Pb2SnS2Se(010) slab (Cm, No. 8), 8.5 Å thick film | PBE | ionization energy 4.47 eV
Mg2SnSiN4 (I-4), (100) surface, 11.8 Å film | PBE | ionization energy 4.98 eV
Sn4S5Se3 (P3m1, No. 156), sheet, thickness of 2 layers | r2SCAN+rVV10 (remark: doubtful) | ionization energy 6.36 eV
In5GaN6(10-10) slab (P31m, No. 157), 15.6 Å thick film | PBEsol | ionization energy 5.32 eV
magnesium telluride (MgTe) (F-43m, No. 216), (110) slab, 4.6 Å thick film | PBE | ionization energy 5.97 eV
Zr3Se2S4, sheet | PBE | ionization energy 6.13 eV
SnGe(010) slab (Imm2, No. 44), hydrogen-terminated film, 6.6 Å thick | PBEsol | ionization energy 4.48 eV
HfSeTe, sheet, in-plane strain εxx = εyy = +4.8% | WC (remark: doubtful) | ionization energy 5.21 eV
InGaNSb(11-20) slab (P3m1, No. 156), 5.8 Å thick film | RPBE+D3 | ionization energy 4.39 eV
Hf2TiSnS8 (P2/m), sheet, 2 layers | HSE06 | ionization energy 6.86 eV
rutile TiO2 (P42/mnm), (110) surface, 6.5 Å film | PBEsol+U | ionization energy 7.38 eV [experiment: ionisation energy = 8.2 eV ((110) face)]
Sc2O3 (R-3c), (0001) surface, 9.6 Å film | r2SCAN | ionization energy 8.42 eV
α-GeTe (R3m), (11-20) surface, 10.4 Å film | PBE0@PBE | ionization energy 5.21 eV
3R-MoS2 (R3m), sheet, 2 layers | HSE06@PBE (remark: doubtful) | ionization energy 5.61 eV [experiment: MoS2 (2H monolayer, P63/mmc): ionisation energy = 6.02 eV (monolayer, UPS)]
β-gallia(100) slab, 11.9 Å thick film | PBE | ionization energy 7.16 eV
HfSnS4, (110) film, ~8 Å slab cut parallel to {100} of the cubic parent structure, with Te occupying the outermost S sites | HSE06@PBE | ionization energy 6.05 eV
wurtzite mercuric telluride(10-10) slab, 16.0 Å thick film | PBE+D3(BJ) | ionization energy 4.80 eV [experiment: HgTe (F-43m): ionisation energy = 5.5 eV (photoelectric threshold)]
InGaAlP3(010) slab (Cm, No. 8), 6.0 Å thick film | HSE06@PBE | ionization energy 5.92 eV
Si3H, sheet | vdW-DF2 | ionization energy 5.08 eV
SnPtSe4 (C2/c), sheet, 2 layers | PBE | ionization energy 5.51 eV
tungsten disulphide (WS2) (P63/mmc, No. 194), sheet, thickness of 3 layers | PBE+D3(BJ) | ionization energy 5.12 eV [experiment: WS2 (R3m): ionisation energy = 5.74 eV (film, 1 layer)]
InGaSe2 (P-3m1), sheet, 1 layer | r2SCAN+D4 (remark: doubtful) | ionization energy 6.35 eV
hafnium orthosilicate (HfSiO4) (Cmmm, No. 65), (010) slab, 12.9 Å thick film | r2SCAN | ionization energy 7.54 eV
Na2Mg2SbAs(110) slab (Pmma, No. 51), 4.5 Å thick film | LDA | ionization energy 3.93 eV